First-principles data

CdZn4S5 (R3m) / HISS / theoretical direct band gap 3.272 eV / reciprocal of the direction-averaged inverse hole effective mass 0.573 m_0 [experimental value: CdZn4S5 (alloy, F-43m): band gap = 3.25 eV (film, 190 nm, optical absorption)]
P2Te2O7 (C2/m) / HSE / theoretical direct band gap 2.737 eV